BaLa2Ag3 (P4/mmm)
functional: DFT (PBEsol)
density of states N(E) averaged over approximately E_F ± 0.2 eV: 0.941 states/eV per atom
G_VRH: 16.66 GPa
Hill-averaged Young's modulus: 44.51 GPa
C11: 58.67 GPa
C12: 37.27 GPa
C13: 37.31 GPa

tetrafluorogermane (I-43m), under 3 GPa pressure
functional: PBEsol+D3(BJ)
volume: 13.1 Å3/atom
expt.: GeF4 (I-43m) at ambient pressure: volume = 16.50 Å³/atom (diffraction)

Ti6O (P-31m)
functional: WC
density of states N(E) averaged over approximately E_F ± 0.2 eV: 0.780 states/eV per atom

Cu2CdI4 (I-42m)
functional: DFT (PBEsol)
bulk modulus K: 21 GPa

NiSn (Cmcm)
functional: HSE06 hybrid DFT
computed energy gap: 0.00 eV

ordered ZnSe0.8Te0.2 (I-4m2), ε_biax = -2% in the (100) plane
functional: r2SCAN meta-GGA
ΔE vs. the undeformed cell: 7.083 meV atom⁻¹
average in-plane normal stress (+ tensile, − compressive): -2.405 GPa

Ir2Ni (P-3m1)
functional: DFT (PBEsol)
softest optical mode frequency at q = 0 (negative if unstable): 99.68 1/cm

HgCd4S2Te3 (R3m)
functional: Stillinger-Weber (force field)
C44: 21.66 GPa
ν_H: 0.292
polycrystalline longitudinal elastic wave velocity v_l: 3.591 km s⁻¹
v_t (polycrystal): 1.947 km s⁻¹
θ_D from the mean sound velocity: 208.1 K

Co2PtNiAlSi (I212121), ε_biax = -1% in the (100) plane
functional: DFT (PBEsol)
volume: 13.1 Å3/atom

Rb2SeBr4 (I4/mmm), +2% biaxial strain in the (110) plane, other dimensions held
functional: r2SCAN meta-GGA
mean distance to the closest neighbouring atom: 2.896 Å
minimum first-shell distance around Se: 2.622 Å
longest Se bond length in the first coordination shell: 2.623 Å

Ta2NbSb (Ama2)
functional: TM
remark: doubtful: it includes the strain energy of another functional's geometry
formation energy from the elements: -0.29 eV per atom

Zr3SSe5 (P3m1), ε_biax = +2% in the (0001) plane
functional: r2SCAN+D3(BJ)
computed energy gap: 0.76 eV

MoIr2Al (P4/mmm)
functional: DFT (PBEsol)
remark: without LO-TO splitting
highest-frequency Γ mode without LO–TO splitting: 372 1/cm

ordered NbAs0.5P0.5 (R3m)
functional: DFT-LDA
remark: doubtful: it includes the strain energy of another functional's geometry
formation energy from the elements: -0.72 eV per atom

dilithium oxide (Fm-3m), ε_biax = +2.4% in the (110) plane
functional: r2SCAN meta-GGA
remark: without LO-TO splitting
highest-frequency Γ mode without LO–TO splitting: 536 1/cm
expt.: unstrained Li2O (antifluorite, Fm-3m): highest zone-centre phonon = 520 cm⁻¹ (powder, Raman spectroscopy)

Tl4As3Bi (P-43m)
functional: r2SCAN meta-GGA
D_calc: 7.809 g/cm³
mean distance to the closest neighbouring atom: 2.767 Å
unit cell dimension a: 6.432 Å
⟨d⟩ from the Tl site to its 4 NNs: 2.787 Å